crystal & space group & system & theory & remark & result & experiment \\
\hline
ZnPr3C & Pm-3m & - & PBE+D4+U & - & density of states N(E) averaged over approximately EF ± 0.2 eV 0.939 states/eV per atom; spin polarization near EF 1.84 %; max. atomic spin moment ms 1.985 μ_B & - \\
hcp Ti & - & - & DFT-PBE & - & density of states N(E) averaged over approximately EF ± 0.2 eV 1.093 states/eV per atom; average Fermi velocity 2.715 10⁵ m/s; directionally averaged bare plasma frequency 3.960 eV; intraband plasma frequency ωp (E ∥ ab) 3.925 eV; Drude plasma energy ħω_p along the c axis 4.030 eV; directionally averaged resistivity–mean free path product 11.36 10⁻¹⁶ Ω m² & plasma energy 2.52 eV (Drude fit by eye to infrared optical constants) \\
AlSc2 & P6_3/mmc & - & DFT-r2SCAN & - & density of states N(E) averaged over approximately EF ± 0.2 eV 1.192 states/eV per atom & - \\
Au2Mn & I4/mmm & +3% biaxial strain in the (001) plane & AM05 & - & density of states N(E) averaged over approximately EF ± 0.2 eV 0.351 states/eV per atom; average Fermi velocity 7.395 10⁵ m/s; spin polarization near EF -10.05 %; max. atomic spin moment ms 3.781 μ_B; energy relative to the unstrained structure 13.15 meV/atom; average in-plane stress (σxx + σyy)/2 (tensile > 0) 4.726 GPa & unstrained Au2Mn (tetragonal, I4/mmm): ordered moment 3.04 μB (for Mn, 290 K) \\
CdSr2TeS6 & I4/m & - & rSCAN & - & density of states N(E) averaged over approximately EF ± 0.2 eV 0.152 states/eV per atom & - \\
Co3Cu5 & P-6m2 & - & DFT-r2SCAN & - & density of states N(E) averaged over approximately EF ± 0.2 eV 0.715 states/eV per atom; spin polarization near EF -59.81 %; max. atomic spin moment ms 1.888 μ_B & - \\
BaAg2As2 & I4/mmm & +1.5% uniaxial strain along [100] & DFT-PBEsol & - & density of states N(E) averaged over approximately EF ± 0.2 eV 0.402 states/eV per atom; energy relative to the unstrained structure 1.192 meV/atom; uniaxial stress σ (positive in tension) 1.132 GPa & - \\
HfTaCN & R3m & - & TPSS & - & density of states N(E) averaged over approximately EF ± 0.2 eV 0.286 states/eV per atom; average Fermi velocity 7.894 10⁵ m/s & - \\
Sb2Te3 & C2/c & at 2 GPa & r2SCAN+rVV10 & doubtful & density of states N(E) averaged over approximately EF ± 0.2 eV 0.360 states/eV per atom & - \\
Sr4Cs & R-3m & - & DFT-PBEsol & - & density of states N(E) averaged over approximately EF ± 0.2 eV 1.280 states/eV per atom & - \\
WC-type TaN & - & +3% biaxial strain in the (0001) plane & DFT-r2SCAN & - & density of states N(E) averaged over approximately EF ± 0.2 eV 0.032 states/eV per atom; energy relative to the unstrained structure 46.98 meV/atom; average in-plane stress (σxx + σyy)/2 (tensile > 0) 22.15 GPa & - \\
IrNi3Ge2Si2 & I4mm & -3% uniaxial strain along [110], other dimensions held & DFT-PBE & - & density of states N(E) averaged over approximately EF ± 0.2 eV 0.219 states/eV per atom; energy relative to the unstrained structure 6.972 meV/atom; uniaxial stress σ (positive in tension) -5.941 GPa & - \\
Ga2InAs2Sb & P3m1 & +3% biaxial strain in the (0001) plane & DFT-PBE & doubtful & density of states N(E) averaged over approximately EF ± 0.2 eV 0.031 states/eV per atom & - \\
CeAsS & P4/nmm & - & PBE+D3 & - & density of states N(E) averaged over approximately EF ± 0.2 eV 1.854 states/eV per atom; spin polarization near EF 82.56 %; max. atomic spin moment ms 0.586 μ_B & - \\
HfTiN2 & P4/mmm & +3.6% shear strain between [100] and [001] & DFT-r2SCAN & - & density of states N(E) averaged over approximately EF ± 0.2 eV 0.395 states/eV per atom; average Fermi velocity 7.556 10⁵ m/s; energy relative to the unstrained structure 6.144 meV/atom; shear stress 5.329 GPa & - \\
AlGaNSb & P3m1 & - & DFT-PBE & - & density of states N(E) averaged over approximately EF ± 0.2 eV 0.273 states/eV per atom & - \\